Computed values

compound & symmetry & case & theory & result & experimental value \\
\hline
cubic VO$_{2}$ & #227 & - & hybrid DFT (HSE06) & calculated direct band gap 1.24 eV; density 2.05 g/cm^3; energy relative to competing phases 84 meV per atom & VO2 (P21/c): density = 4.65 g/cm³ \\
tetragonal AgCaSrF$_{5}$ & #129 & - & DFT (r2SCAN) & calculated direct band gap 2.29 eV & - \\
monoclinic NbRuO$_{5}$ & #13 & - & r2SCAN+rVV10 & calculated direct band gap 0.60 eV & - \\
orthorhombic NiCs$_{2}$As$_{2}$ & #63 & - & hybrid DFT (HSE06) & calculated direct band gap 1.82 eV; calculated E$_{gap}$ with SO coupling 1.57 eV & - \\
Na9Li4Fe3Zr3Ti5O27 & P1 & - & hybrid DFT (HSE06) & calculated direct band gap 3.85 eV & - \\
rhombohedral IrTl$_{6}$O$_{12}$ & #148 & - & hybrid DFT (HSE06) & calculated direct band gap 0.89 eV & - \\
orthorhombic SnSe & #62 & - & r2SCAN+rVV10 & calculated direct band gap 1.13 eV & smallest direct gap = 1.2 eV (orthorhombic, 300 K) \\
Ba4Mn2TaSbO11F & I41md & - & hybrid DFT (HSE06) & calculated direct band gap 1.76 eV & - \\
cubic NbKF$_{6}$ & #225 & - & hybrid DFT (HSE06) & calculated direct band gap 7.75 eV & - \\
cubic InCu$_{6}$O$_{8}$ & #225 & - & r2SCAN+U & calculated direct band gap 0.55 eV & - \\
Ga3Al5O12 & P-1 & no spin & r2SCANh & calculated direct band gap 6.38 eV; density 5.03 g/cm^3 & - \\
triclinic MnSr$_{2}$OS$_{3}$ & #1 & - & DFT (r2SCAN) & calculated direct band gap 1.94 eV & - \\
Sr2Lu2O5 & Pbam & - & DFT (r2SCAN) & calculated direct band gap 3.59 eV & - \\
orthorhombic Hg$_{2}$Li$_{10}$S$_{7}$ & #42 & - & HSEsol & calculated direct band gap 3.69 eV; density 3.46 g/cm^3; energy relative to competing phases 56 meV per atom & - \\
trigonal Mn$_{2}$NaO$_{3}$ & #162 & - & r2SCAN+U & calculated direct band gap 0.33 eV & - \\
BeGeN2 & I-42d & - & hybrid DFT (HSE06) & calculated direct band gap 4.52 eV & BeGeN2 (Pmc21): band gap = 4.9 eV (powder, diffuse reflectance) \\